Calculated properties

Task: estimate the DFT (PBE) result for YTlOSe in Pmm2, #25 (-0.8% biaxial strain parallel to (010)).
Answer: hole mass (harmonic mean over directions) 0.523 m_e, energy relative to the unstrained cell 0.745 meV/atom and mean in-plane stress, positive in tension -0.475 GPa

Task: estimate the HSE06 hybrid DFT result for In3GaP4 in Cm.
Answer: calculated band gap 1.5 eV
As measured, In0.75Ga0.25P (P63mc) has a band gap of 1.6 eV (nanostructure, 10 K, photoluminescence assigned to band-to-band emission).

Task: estimate the DFT-LDA result for the W-Rh compound WRh in P4/mmm, #123.
Answer: density of states within about 0.2 eV of the Fermi level 0.495 states/eV per atom and mean Fermi velocity 7.321 10⁵ m/s

Q: What does DFT (PBEsol) give for Sr2TiPbO6 in P4/mmm?
A: The energy of formation is -2.5 eV per atom.

Q: What does DFT (PBEsol) give for the gallium aluminum nitride GaAlN2 in Pmn21, #31 (-3% biaxial strain parallel to (100))?
A: The calculated smallest direct gap is 3.158 eV.

Q: What does DFT (PBEsol) give for H2MnFeO4 in Pmc21, #26 (-1% strain applied along the [010] axis)?
A: The density of states within about 0.4 eV of the Fermi level is 0.403 states/eV per atom, the spin polarisation near the Fermi level is -52.13 %, the largest spin moment on one atom is 3.475 μB, the energy relative to the unstrained cell is 0.505 meV/atom and the uniaxial stress, positive in tension is -1.560 GPa.

Q: What does MACE-MPA-0 (machine-learned potential) give for HfNb3O8 in Immm?
A: The volume is 12 Å³ per atom.

Task: estimate the PBE+D3 result for the tin zinc sulfide SnZn5S6 in P3m1, #156.
Answer: volume 21 Å³ per atom